DFT-PBE run on ordered Ta₀.₅Nb₀.₅P [Imm2], under uniaxial strain of +1.5% in the [010] direction finished: a-axis lattice constant = 3.315 angstrom, cell parameter along the b axis = 3.398 angstrom, lattice parameter c = 11.38 angstrom, mass density = 8.697 g/cm³, average nearest-neighbor distance ⟨dNN⟩ = 2.540 angstrom, shortest P nearest-neighbour distance = 2.533 angstrom
PBE+D3(BJ) run on WMo₂VS₈ [Imm2], [001]–[010] shear strain: +0.75% finished: density of states N(E) averaged over approximately EF ± 0.4 eV = 0.235 states/eV per atom, elastic strain energy = 0.056 meV per atom, shear component of the stress tensor = 0.138 GPa
DFT-PBE run on ZrO₂ [P4₂/nmc] finished: volume per atom = 11.5 Å³ per atom [expt.: volume = 11.13 Å³/atom (diffraction)]
DFT-PBEsol run on MgV₂O₆ [C2/m] (remark: doubtful) finished: effective mass of electrons = 2.69 m_0